| compound | symmetry | system | theory | remark | result | experiment |
|---|---|---|---|---|---|---|
| ordered Hf0.5Zr0.5Si | - | (100) slab, about 11 Å thick, orientation given in the ordered crystal's axes, with titanium in place of the outermost zirconium | r2SCAN | - | theoretical band gap 0.00 eV | - |
| MoReO6 | P4mm | neutral interstitial hydrogen atom, relative to the pure elements, supercell of 32 atoms | PBE | doubtful | formation energy -0.49 eV | - |
| LuF3 (lutetium fluoride) | P-3m1 | (10-10) surface plane, 10.1 Å thick | PBE | - | mean distance to the nearest neighbour 2.189 Å; distance between the film's outermost nuclei 8.931 Å; shortest distance between two atoms 2.126 Å | - |
| Pb2SSe | R-3m | neutral Se vacancy, 28-atom cell, from the pure elements | PBE | doubtful | formation energy 2.22 eV | - |
| Li2CrO4 (lithium chromate) | Cmcm | neutral lithium self-interstitial, relative to the pure elements, supercell of 28 atoms | PBEsol | - | formation energy -1.34 eV | - |
| VTaC2 | P4/mmm | (110) surface plane, 8.7 Å thick | r2SCAN | - | density of states within about 0.2 eV of the Fermi level 0.513 states/eV per atom | - |
| ordered Sn0.5Ge0.5S | - | aluminum replacing tin in a sheet, 25% Al doping | PBE | doubtful | electron affinity 4.25 eV | - |
| ordered Mg0.5Zn0.5S0.75Se0.25 | P3m1 | - | HSE06@PBE | - | theoretical widest gap near the Fermi level 2.978 eV; theoretical gap between filled and empty levels 2.978 eV | - |
| PdCo2 | I4/mmm | (110) surface plane, 9.2 Å thick | PET-OMat-S (machine-learned potential) | - | surface energy 1.94 J/m2 | - |
| Pb2CGe | R3m | (11-20) surface plane, 9.9 Å thick | r2SCAN+SOC | - | work function 4.03 eV | - |
| ordered Rb0.5Na0.5 | Pm-3m | - | PBEsol | doubtful | energy of mixing from Rb and Na in the Im-3m structure 27.22 meV/atom | - |
| ordered Sn0.25Si0.25Ge0.5 | Pmn2_1 | gallium replacing tin, on 1 of 8 sublattice sites | PBE+D3(BJ) | - | density of states within about 0.4 eV of the Fermi level 0.096 states/eV per atom | - |
| TiS | P-6m2 | - | WC | - | mean Fermi velocity 2.506 10⁵ m/s | - |
| IrMnSi | Pnma | (010) surface plane, 7.7 Å thick | PET-OMat-S (machine-learned potential) | - | surface energy 2.22 J/m2 | - |
| ordered BiBr0.5I2.5 | Cm | isolated sheet, 1L | HSEsol | doubtful | electron affinity 3.97 eV | - |
| Ni3Te2 | P2_1/m | (010) surface plane, 11.5 Å thick | r2SCAN | - | surface energy 0.84 J/m2 | - |
| GeSb2Te4 (GST124) | R3m | isolated sheet, 1L | HSE06 | - | theoretical band gap 0.61 eV | - |
| epsilon-SnAg3 | Pmmn | (100) surface plane, 7.3 Å thick | r2SCAN+rVV10 | doubtful: it includes the strain energy of another functional's geometry | surface energy 0.95 J/m2 | - |
| orthorhombic BaI2 | Pnma | (010) surface, 8.2 Å film | HSE06@PBE | - | theoretical band gap 4.67 eV | - |
| zinc-blende Sn0.5Ge0.5 | - | - | LDA | - | volume 27.3 Å³/atom | - |
| AlGa3N4 | Cm | (010) surface, 4.8 Å film | PBE | - | ionization energy 5.51 eV | - |
| CuCo | P-3m1 | (10-10) surface plane, 8.7 Å thick | PBE | - | surface energy 1.83 J/m2 | - |
| 1T-FeCl2 | P-3m1 | - | LDA | - | density of states within about 0.2 eV of the Fermi level 0.827 states/eV per atom; mean Fermi velocity 1.382 10⁵ m/s; spin polarisation near the Fermi level -100 %; largest spin moment on one atom 3.386 μB | FeCl2 (R-3m): ordered moment 4.2 μB (for Fe, 4.2 K) |
| GeSiO4 | P21/c | Sb substituting for Si, 1 in 6 | PBEsol | - | lattice constant a 5.224 Å; lattice constant b 4.378 Å; lattice constant c 5.224 Å; mean distance from the doped site to its 6 nearest neighbours 2.031 Å; change in volume per atom 5.647 % | - |
| BiBaO2Cl | Cmcm | (100) surface plane, 11.6 Å thick | PBE | - | theoretical band gap 1.81 eV | bulk BiBaO2Cl (Cmcm): band gap 3.71 eV (powder, UV-vis diffuse reflectance) |
| LiIO3 (lithium iodate) | P6_3 | neutral lithium-on-iodine antisite defect, relative to the pure elements, supercell of 30 atoms | PBEsol+D3(BJ) | doubtful: it includes the strain energy of another functional's geometry | formation energy 3.91 eV | - |
| Al4Ba | I4/mmm | neutral aluminum monovacancy (4-fold site), Al-rich limit, 45-atom supercell | PET-OMAD-S (machine-learned potential) | - | formation energy 1.21 eV | - |
| ordered Ba0.5Sr0.5Cl2 | P4/mmm | neutral barium monovacancy, relative to the pure elements, supercell of 24 atoms | PBEsol | - | formation energy 10.27 eV | - |
| GaCuAsCl | Cc | - | PET-OMAD-S (machine-learned potential) | - | shear modulus (Hill average) 12.00 GPa; Young's modulus (Hill average) 31.89 GPa | - |
| rock-salt lithium chloride | Fm-3m | (110) surface plane, 5.4 Å thick | WC | doubtful: it includes the strain energy of another functional's geometry | surface energy 0.41 J/m2 | - |
| dreyerite (bismuth vanadate) | - | (110) surface plane, 10.3 Å thick | r2SCAN | - | ionization energy 7.90 eV | - |
| Cu2CoRu | P3m1 | (11-20) surface plane, 7.7 Å thick | PBEsol | - | density of states within about 0.2 eV of the Fermi level 0.985 states/eV per atom; spin polarisation near the Fermi level -14.87 %; largest spin moment on one atom 1.698 μB | - |